Computed values

Compound & Space group & System & observed & Method & Remark & Result \\
\hline
BaAgZnGa2 & I-4m2 & - & - & HSE06 & - & DOS near EF (about ±0.2 eV) 0.465 states/eV per atom; Hill shear modulus 26.98 GPa; E_Hill 68.54 GPa; single-crystal elastic constant C11 97.16 GPa; single-crystal elastic constant C12 11.59 GPa; single-crystal elastic constant C13 39.58 GPa \\
m-lanthanum niobate & - & uniaxial strain ∥ [001]: -1.6% & unstrained LaNbO4 (C2/c): static permittivity 19.3 (powder, microwave dielectric measurement) & PBEsol & - & static dielectric constant ε0 23 \\
AuTa4 & Fmmm & -1% (010) biaxial strain & - & r2SCAN & - & volume 18 Å³ per atom \\
In2N4SiZn & Pm & - & - & SCAN+rVV10 & - & calculated minimum direct band gap 0.629 eV \\
Ti2CSi & P63/mmc & - & - & mBEEF & - & formation energy -0.8 eV/atom \\
Sr2Ca2Mg2P2BiSb & Cm & - & - & optB88-vdW & - & volume 29 Å³ per atom \\
lithium orthoniobate & I4/mmm & pressure: 9 GPa & - & HSE06 & - & calculated band gap 2.6 eV \\
CaC2-type yttrium dicarbide & - & uniaxial strain ∥ [110]: +2% & unstrained YC2 (I4/mmm): a = 3.661, c = 6.173 Å, density 4.58 g/cm³ (X-ray density) & r2SCAN & - & cell parameter a 3.706 Å; length of lattice vector c 6.179 Å; density ρ 4.421 g/cm^3; average nearest-neighbor distance 1.676 Å; minimum first-shell distance around Y 2.443 Å; maximum first-shell Y–neighbour separation r_max 2.729 Å \\
AsIn5P2Sb2 & R3m & - & - & r2SCAN & - & volume 30 Å³ per atom \\
Ga2Li2S3Se & C2 & - & - & PBEsol & - & polycrystalline transverse sound velocity 2.479 km/s; θD^el 301.4 K \\
PdV5 & Cmmm & pressure: 4.5 GPa & - & r2SCAN & - & calculated band gap 0.0 eV \\
LaScInN3 & Imm2 & - & - & r2SCAN+rVV10 & - & me* 0.25 m0 \\
Ag2AuCa3Pt3Sr3 & C2 & +2.4% (100) biaxial strain & - & N12 & - & DOS near EF (about ±0.4 eV) 0.429 states/eV per atom; E(ε) − E(0) 8.182 meV/atom; average of the two in-plane principal stresses (tension taken as positive) 2.093 GPa \\
BiNbTi2 & P4/mmm & - & - & HSE06 & - & single-crystal elastic constant C13 78.11 GPa; single-crystal elastic constant C33 257.6 GPa; single-crystal elastic constant C44 64.34 GPa; Poisson's ratio νH in the Hill approximation 0.281; speed of sound (longitudinal, polycrystalline) 5.036 km/s; polycrystalline transverse sound velocity 2.781 km/s \\
Hf3Pd2Si4Ta & Cm & - & - & MACE-MPA-0 (machine-learned potential) & - & polycrystalline transverse sound velocity 2.999 km/s; θD^el 393.1 K \\
Cd7MgSSe7 & P3m1 & - & - & mBEEF & - & reciprocal of the direction-averaged inverse hole effective mass 0.414 m0 \\
Ba2Zn3 & Immm & - & - & r2SCAN+D4 & doubtful: it includes the strain energy of another functional's geometry & formation energy -0.2 eV/atom \\
CsI6Li4Rb & C2/m & - & - & PBEsol & - & polycrystalline transverse sound velocity 1.379 km/s; θD^el 140.3 K \\
C3In2N6 & R32 & - & - & PBEsol & - & single-crystal elastic constant C33 320.7 GPa; single-crystal elastic constant C44 17.90 GPa; frequency of the highest optical mode at Γ in the computed cell 2080 cm⁻¹; Poisson's ratio νH in the Hill approximation 0.363; speed of sound (longitudinal, polycrystalline) 5.926 km/s; polycrystalline transverse sound velocity 2.747 km/s \\
Zn2SeTe & P-4m2 & +1.5% uniaxial strain along [001] & - & r2SCAN+D3(BJ) & - & E(ε) − E(0) 0.857 meV/atom; σ_uniaxial (tensile > 0) 0.719 GPa \\
AgInMg2Se4 & I-42m & -1.5% (100) biaxial strain & - & HSE06 & - & lowest zone-center optical phonon frequency (negative if imaginary) 47.87 cm⁻¹ \\
BeMgSe2 & I-42d & - & - & PET-OMAD-S (machine-learned potential) & - & volume 21 Å³ per atom \\
AlCa3Cd2 & P4/mmm & - & - & optB88-vdW & - & DOS near EF (about ±0.2 eV) 0.561 states/eV per atom \\
GaMnV & I4mm & - & - & MN12-L & - & DOS near EF (about ±0.2 eV) 0.865 states/eV per atom; mean Fermi speed 2.692 10⁵ m/s \\
Cs3Au2I & Immm & -3% uniaxial strain along [001], other dimensions held & - & HSE06 & - & calculated minimum direct band gap 3.311 eV; E(ε) − E(0) 2.109 meV/atom; σ_uniaxial (tensile > 0) -0.421 GPa \\
AgCaLaMg & F-43m & - & - & r2SCAN & - & DOS near EF (about ±0.2 eV) 0.747 states/eV per atom; mean Fermi speed 3.710 10⁵ m/s; Hill shear modulus 18.09 GPa; E_Hill 46.85 GPa; single-crystal elastic constant C11 55.37 GPa; single-crystal elastic constant C12 29.43 GPa \\
BiNa2SbSe4 & P2/m & - & - & HSE06 & - & lowest zone-center optical phonon frequency (negative if imaginary) -36.13 cm⁻¹ \\
TiTa4 & R-3m & - & - & PET-OMAD-S (machine-learned potential) & - & single-crystal elastic constant C44 22.23 GPa; Poisson's ratio νH in the Hill approximation 0.424; speed of sound (longitudinal, polycrystalline) 3.634 km/s; polycrystalline transverse sound velocity 1.319 km/s; θD^el 172.2 K \\
As2LuO8Sc & I-4m2 & - & - & HSE06 & - & density ρ 5.686 g/cm^3; average nearest-neighbor distance 1.769 Å; cell parameter a 6.870 Å; length of lattice vector c 6.161 Å; average As-site bond length (4 nearest neighbors) 1.680 Å \\
As2CuGa3Te2 & P-4m2 & +1% (110) biaxial strain & - & GAM & - & lowest zone-center optical phonon frequency (negative if imaginary) 44.18 cm⁻¹ \\
CdI2-type tin diselenide & - & [11-20]–[1-100] shear strain: +3% & - & rVV10 & - & E(ε) − E(0) 2.431 meV/atom; shear stress τ 0.961 GPa \\
Cd2SnTe4Tl2 & C2/m & - & - & HSE06 & - & calculated band gap 1.0 eV \\